compound & space group & system & functional & remark & result & experimental value \\
\hline
In2Ga3P3As2 & Cm & - & DFT-PBE & - & average volume per atom 24.1 A^3/atom & - \\
PtPdS$_4$ (platinum palladium sulfide) & - & sheet, -1.5% biaxial strain in its plane & DFT-PBE & doubtful & conduction-band effective mass 0.42 mₑ & - \\
SrAl$_2$TiO$_6$ (strontium aluminum titanium oxide) & Imm2, #44 & -3% biaxial strain in the (010) plane & hybrid DFT (HSE06) & - & computed E$_{gap}$ 3.80 eV & - \\
Co3 Ge1 Si2 Sn1 W3 & Pm, #6 & - & DFT (r2SCAN) & - & density of states within about 0.2 eV of the Fermi energy 0.557 states/eV per atom & - \\
CuPt-type In$_{0.5}$Ga$_{0.5}$P & - & +1.5% biaxial strain in the (0001) plane & MACE-MPA-0 (machine-learned potential) & - & energy difference ΔE with respect to the unstrained lattice 4.412 meV/atom; mean in-plane stress σ$_∥$ (positive = tensile) 1.953 GPa & - \\
gamma TiAl & - & - & DFT-PBEsol & doubtful: it includes the strain energy of another functional's geometry & total energy with respect to the CuPt structure type -223.6 meV/atom & - \\
CoNi$_3$Al$_4$ intermetallic & P4/mmm, #123 & - & DFT-PBEsol & - & a-axis lattice constant 4.039 angstrom; c 5.701 angstrom; ρ$_{calc}$ 6.124 g/cm^3; mean nearest-neighbor separation 2.469 angstrom; smallest first-neighbour distance of cobalt 2.465 angstrom; maximum first-shell Co–neighbour separation r$_{max}$ 2.465 angstrom & - \\
ZrNbC$_2$ (zirconium niobium carbide) & Pmmn, #59 & - & MACE-MPA-0 (machine-learned potential) & - & heat of formation -0.73 eV atom⁻¹ & - \\
PX-phase PbTiO$_3$ & - & - & DFT-PBEsol & - & orientationally averaged effective hole mass (harmonic average) 1.143 mₑ & - \\
orthorhombic tridymite (SiO$_2$) & C222$_1$, #20 & - & DFT-PBE & - & a-axis lattice constant 5.046 angstrom; lattice parameter b 8.925 angstrom; c 8.380 angstrom; ρ$_{calc}$ 2.115 g/cm^3; mean nearest-neighbor separation 1.620 angstrom; shortest Si nearest-neighbor distance 1.616 angstrom & a = 5.034, b = 8.755, c = 8.212 Å (diffraction, on the paper's own axes), density = 2.26 g/cm³ (α-tridymite, natural mineral) \\
Al2AsSb & R3m & - & DFT (LDA) & - & conduction-band effective mass 0.10 mₑ & - \\
GaSc$_3$O$_6$ (gallium scandium oxide) & R3, #146 & - & DFT-PBEsol & without LO-TO splitting & ω$_{max}$(Γ) 642 cm^-1 & - \\
K$_3$Mn$_2$ZnF$_9$ (potassium manganese zinc fluoride) & P4/mmm, #123 & - & DFT (r2SCAN) & - & highest spin moment of any atom 4.620 μB & - \\
ordered Si$_{0.5}$Ge$_{0.5}$ & Cc, #9 & -3% biaxial strain in the (010) plane & DFT-PBEsol & doubtful & energy difference ΔE with respect to the unstrained lattice 22.42 meV/atom & - \\
TaCo$_2$ intermetallic & Fd$\bar{3}$m, #227 & -1% biaxial strain in the (111) plane & DFT (LDA) & - & computed E$_{gap}$ 0.00 eV & - \\
TiTaCo6 & P4/mmm & - & DFT (LDA) & - & bulk elastic modulus 276 GPa & - \\